SnZrSe4, free-standing 2D crystal, strained -1% along both in-plane axes
functional: DFT (PBEsol)
⟨dNN⟩: 2.677 Å
height difference Δz between the highest and lowest atoms: 3.235 Å
shortest center-to-vertex distance in the Se coordination polyhedron: 2.666 Å
longest Se bond length in the first coordination shell: 2.766 Å

trigonal CSi3 (P3m1), uniaxial [0001] strain of +2.4%, laterally clamped
functional: DFT (PBEsol)
⟨dNN⟩: 2.038 Å
shortest center-to-vertex distance in the Si coordination polyhedron: 1.934 Å
longest Si bond length in the first coordination shell: 2.394 Å

hexagonal GaNaSe2 (P-6m2), in the unit cell of InGaSe2
functional: PBE+D3(BJ)
⟨dNN⟩: 2.595 Å
average nearest-neighbor distance at the 4-coordinate Na site: 2.824 Å

Pt2Pd2GeSi3 (Pm), +3% shear strain between [100] and [010]
functional: DFT (r2SCAN)
⟨dNN⟩: 2.436 Å
shortest center-to-vertex distance in the Pd coordination polyhedron: 2.431 Å
longest Pd bond length in the first coordination shell: 2.998 Å

orthorhombic AgNb (Cmmm), in the unit cell of MoAg
functional: DFT (PBEsol)
⟨dNN⟩: 2.637 Å
average nearest-neighbor distance at the 12-coordinate Nb site: 2.830 Å

rhombohedral Ni2PdCo2 (R-3m), +2% equibiaxial strain in (0001), other strain components zero
functional: DFT (PBEsol)
⟨dNN⟩: 2.471 Å
shortest center-to-vertex distance in the Pd coordination polyhedron: 2.588 Å
longest Pd bond length in the first coordination shell: 2.642 Å

zinc-blende BAs
functional: DFT (PBEsol)
⟨dNN⟩: 2.065 Å
unit cell dimension a: 4.769 Å
average nearest-neighbor distance at the 4-coordinate B site: 2.065 Å
observed: a = 4.777 Å (zinc blende, single crystal, 300 K, single-crystal XRD)

rhombohedral Al4NiCoRu2 (R-3m), uniaxial [0001] strain of +3.6%, laterally clamped
functional: DFT (PBE)
⟨dNN⟩: 2.543 Å
shortest center-to-vertex distance in the Co coordination polyhedron: 2.540 Å
longest Co bond length in the first coordination shell: 2.613 Å

tetragonal NiPt2Fe (P4/mmm), +3% equibiaxial strain in (110), other strain components zero
functional: DFT (PBEsol)
⟨dNN⟩: 2.691 Å
shortest center-to-vertex distance in the Pt coordination polyhedron: 2.691 Å
longest Pt bond length in the first coordination shell: 2.775 Å

orthorhombic Cu5AgPt2 (Cmmm), +1.5% equibiaxial strain in (010), other strain components zero
functional: DFT (PBEsol)
⟨dNN⟩: 2.607 Å
shortest center-to-vertex distance in the Ag coordination polyhedron: 2.639 Å
longest Ag bond length in the first coordination shell: 2.770 Å

trigonal PbCdSeTe (P3m1), in the unit cell of CdHgSeTe
functional: DFT (PBE)
⟨dNN⟩: 2.768 Å
average nearest-neighbor distance at the 4-coordinate Pb site: 2.994 Å

orthorhombic Zr3HfO8 (Pmmm), in the unit cell of HfTi3O8
functional: DFT (r2SCAN)
⟨dNN⟩: 1.985 Å
average nearest-neighbor distance at the 6-coordinate Zr site: 2.000 Å

tetragonal Ge3Si (P-4m2), +3% shear, axes [100] and [001]
functional: DFT (PBEsol)
⟨dNN⟩: 2.412 Å
shortest center-to-vertex distance in the Ge coordination polyhedron: 2.399 Å
longest Ge bond length in the first coordination shell: 2.469 Å

orthorhombic MnMoWB2 (Cmmm), -2.25% equibiaxial strain in (001), other strain components zero
functional: DFT (PBEsol)
⟨dNN⟩: 2.092 Å
shortest center-to-vertex distance in the Mo coordination polyhedron: 2.274 Å
longest Mo bond length in the first coordination shell: 2.300 Å

Ga4PAsSb2 (Pm), +2.4% uniaxial strain along [100], other dimensions held
functional: DFT (PBE)
⟨dNN⟩: 2.508 Å
shortest center-to-vertex distance in the P coordination polyhedron: 2.412 Å
longest P bond length in the first coordination shell: 2.492 Å

rhombohedral Sb (R-3m), +2% equibiaxial strain in (0001), other strain components zero
functional: DFT (PBE)
⟨dNN⟩: 2.981 Å
shortest center-to-vertex distance in the Sb coordination polyhedron: 2.981 Å
longest Sb bond length in the first coordination shell: 2.981 Å

ε-FeSi (P213), +1.6% uniaxial strain along [111], other dimensions held
functional: DFT (PBEsol)
⟨dNN⟩: 2.270 Å
shortest center-to-vertex distance in the Fe coordination polyhedron: 2.264 Å
longest Fe bond length in the first coordination shell: 2.741 Å

Si2GeC (P-4m2), +1.6% uniaxial strain along [110], other dimensions held
functional: DFT (PBEsol)
⟨dNN⟩: 2.075 Å
shortest center-to-vertex distance in the Ge coordination polyhedron: 2.332 Å
longest Ge bond length in the first coordination shell: 2.332 Å

hexagonal Ni5Sc (P6/mmm), uniaxial [0001] strain of -2.4%, laterally clamped
functional: DFT (PBE)
⟨dNN⟩: 2.432 Å
shortest center-to-vertex distance in the Sc coordination polyhedron: 2.740 Å
longest Sc bond length in the first coordination shell: 3.062 Å

orthorhombic Al4Mo3Ti3 (Amm2), +2.25% shear, axes [001] and [100]
functional: DFT (PBEsol)
⟨dNN⟩: 2.533 Å
shortest center-to-vertex distance in the Ti coordination polyhedron: 2.544 Å
longest Ti bond length in the first coordination shell: 3.345 Å

InCuP2Se6, free-standing 2D crystal, uniaxial strain of -2% parallel to the shortest primitive vector
functional: DFT (PBEsol)
remark: doubtful: the cell may not be fully relaxed
⟨dNN⟩: 2.294 Å
height difference Δz between the highest and lowest atoms: 3.398 Å
shortest center-to-vertex distance in the Se coordination polyhedron: 2.197 Å
longest Se bond length in the first coordination shell: 2.206 Å
lateral strain ε_lat (in-plane): 0.761 %

TaZrHfSe6, free-standing 2D crystal, strained +1.5% along both in-plane axes
functional: DFT (PBEsol)
⟨dNN⟩: 2.624 Å
height difference Δz between the highest and lowest atoms: 3.206 Å
shortest center-to-vertex distance in the Ta coordination polyhedron: 2.584 Å
longest Ta bond length in the first coordination shell: 2.611 Å

tetragonal Al2Ga3N5 (I-4m2), uniaxial [100] strain of +2%, laterally clamped
functional: DFT (PBE)
⟨dNN⟩: 1.947 Å
shortest center-to-vertex distance in the Al coordination polyhedron: 1.917 Å
longest Al bond length in the first coordination shell: 1.938 Å

monoclinic Ga6P2As3Sb (Cm), +4.5% shear, axes [100] and [010]
functional: DFT (r2SCAN)
⟨dNN⟩: 2.415 Å
shortest center-to-vertex distance in the P coordination polyhedron: 2.357 Å
longest P bond length in the first coordination shell: 2.446 Å